Calculated properties

According to LDA, an orthorhombic ordered Hg0.2Zn0.8Te(010) slab (Imm2) (10.9 Å film) has an ionization energy of 5.1 eV.

At the GAM level, cobalt at the rhodium position in a sheet of RhAlCl6 (1 in 4) shows an ionization energy of 7.0 eV.

At the r2SCAN level, a (110)-oriented surface of lautite (CuAsS) (5.3 Å film) shows an ionization energy of 5.5 eV.

At the r2SCAN level, the (001) surface of MgS2 (Pa-3) (12.1 Å film) shows an ionization energy of 5.8 eV.

At the rVV10 level, a sheet of H3OBr (R3m) (2 layers) (remark: doubtful) shows an ionization energy of 7.6 eV.

At the HSE06 level, the (11-20) surface of LaOH (R-3m) (8.0 Å film) shows an ionization energy of 4.7 eV.

At the r2SCAN level, the (100) surface of Ga2Al3P5 (C2) (4.3 Å film) shows an ionization energy of 5.8 eV.

According to HSE06, a tetragonal CdSn3Se4(110) slab (P4/mmm) (11.8 Å film) has an ionization energy of 4.4 eV.

At the PBEsol level, an orthorhombic LiLa2O3H(010) slab (Immm) (9.3 Å film) shows an ionization energy of 3.5 eV.

At the HSE06 level, the (11-20) surface of Ca2LaBiO6 (R-3) (12.0 Å film) shows an ionization energy of 6.5 eV.

At the HSE06 level, germanium at the phosphorus position (site 2 of 4) in a sheet of SiP2 (1 in 32) shows an ionization energy of 5.9 eV.

At the LDA level, the (11-20) surface of CsNiBr3 (P63/mmc) (7.4 Å film) shows an ionization energy of 5.1 eV.

According to r2SCAN, a rhombohedral PbSnSSe(10-10) slab (R-3m) (3.6 Å film) has an ionization energy of 4.8 eV.

At the r2SCAN level, a triclinic VO2(010) slab (P-1) (5.0 Å film) shows an ionization energy of 5.2 eV.

According to HSE06, an orthorhombic ordered In0.5Ga0.5As0.5Sb0.5(110) slab (P222_1) (13.0 Å film) has an ionization energy of 5.0 eV.

At the rVV10 level, a sheet of AuI (C2/m) (2 layers) shows an ionization energy of 4.9 eV.

At the r2SCAN level, a rhombohedral ordered Hg0.4Zn0.6Se0.4Te0.6(11-20) slab (R3m) (8.6 Å film) shows an ionization energy of 5.5 eV.

At the r2SCAN level, the (010) surface of K2BaCd2Te4 (C2/m) (4.6 Å film) shows an ionization energy of 4.7 eV.

At the r2SCAN level, the (10-10) surface of Ga3Al2SbN3As3 (P31m) (15.4 Å film) shows an ionization energy of 4.5 eV.

When SnSe (orthorhombic (GeS-type, Pnma)) is measured, the ionisation energy is 4.92 eV ((100) face, XPS secondary cut-off). At the HSE06 level, a sheet of SnSe (P21/m) (4 layers) (remark: doubtful: the cells may differ in a second way, such as a distortion that only some of them made, so their differences needn't come from the stated change) shows an ionization energy of 4.4 eV.

According to LDA, a sheet of ilmenite-type SnTiO3 (R-3) (1 layer) has an ionization energy of 5.5 eV.

At the PBEsol level, a monoclinic PtNiSb4(110) slab (P2/m) (6.3 Å film) shows an ionization energy of 4.6 eV.

According to mTASK, an orthorhombic GaAl2B2N5(010) slab (Imm2) (7.1 Å film) has an ionization energy of 3.5 eV.

According to LDA, the (010) surface of Ba2SrIn2As4 (C2/m) (4.3 Å film) has an ionization energy of 2.5 eV.

According to optPBE-vdW, a rhombohedral ordered CdS0.6Te0.4(11-20) slab (R3m) (6.4 Å film) has an ionization energy of 5.7 eV.

According to PBEsol, a trigonal Hf2CN4(11-20) slab (P-3m1) (3.5 Å film) has an ionization energy of 4.9 eV.

At the PBEsol level, a monoclinic AgHg2InS4(010) slab (Cm) (6.2 Å film) shows an ionization energy of 5.4 eV.

At the HSE06 level, a tetragonal PdTl2Br2Cl4(100) slab (I4/mmm) (10.4 Å film) shows an ionization energy of 7.7 eV.

At the r2SCAN+D3(BJ)-ATM level, a rhombohedral ordered Cd0.6Hg0.2Zn0.2S(11-20) slab (R3m) (6.1 Å film) shows an ionization energy of 6.0 eV.

At the PBEsol level, the (11-20) surface of SrBiO3 (R-3) (12.2 Å film) shows an ionization energy of 5.1 eV.

At the LDA level, a monoclinic BaSnNb2O8(100) slab (C2/m) (9.0 Å film) shows an ionization energy of 5.9 eV.

At the HSE06+D3 level, a two-dimensional crystal of rhombohedral ordered In0.875Ga0.125Se (R3m) (1 layer) (remark: doubtful) shows an ionization energy of 6.5 eV.